Task: estimate the DFT-PBEsol result for neutral Au on the Ni site (Au_Ni) in HfNi₄Au in F4̄3m (pure-element reservoirs, 24-atom supercell).
Answer: formation energy 0.74 eV

Q: What does MS-PBEl give for the neutral O vacancy (V_O) (next to 1 Ta) in ferrous tantalate in C2/m (pure-element reservoirs, 36-atom supercell) (remark: doubtful: it includes the strain energy of another functional's geometry)?
A: The formation energy is 6.07 eV.

Q: What does DFT-r2SCAN give for a (112̄0)-oriented surface of Y₂CuAs₂ in P6₃/mmc (4.1 Å thick)?
A: The surface energy is 1.25 J/m².

Q: What does DFT-r2SCAN give for Ga5AlN5As in Cm?
A: The lattice constant a is 12.22 Å, the lattice constant b is 3.306 Å and the lattice constant c is 7.908 Å.

Task: estimate the rev-vdW-DF2 result for a two-dimensional crystal of ordered InTe₀.₅Se₀.₅ in P6₃mc (2-layer stack).
Answer: hole mass (harmonic mean over directions) 1.735 m_e

Task: estimate the mBEEF result for neutral Nb on the Ta site (Nb_Ta) in Ta₂Nb₅ in C2/m (28 atoms per supercell).
Answer: density of states within about 0.4 eV of the Fermi level 1.358 states/eV per atom

Q: What does DFT-PBEsol give for the neutral In vacancy (V_In) (site 1 of 2) in InAl₂Sb₃ in Pm (pure-element reservoirs, 24-atom supercell)?
A: The formation energy is 2.24 eV.

In experiments on PdSn4 (Ccce), the formation enthalpy is -135 kJ/mol.
Q: What does DFT-r2SCAN give for PdSn₄ in Ccce?
A: The formation energy is -0.15 eV per atom.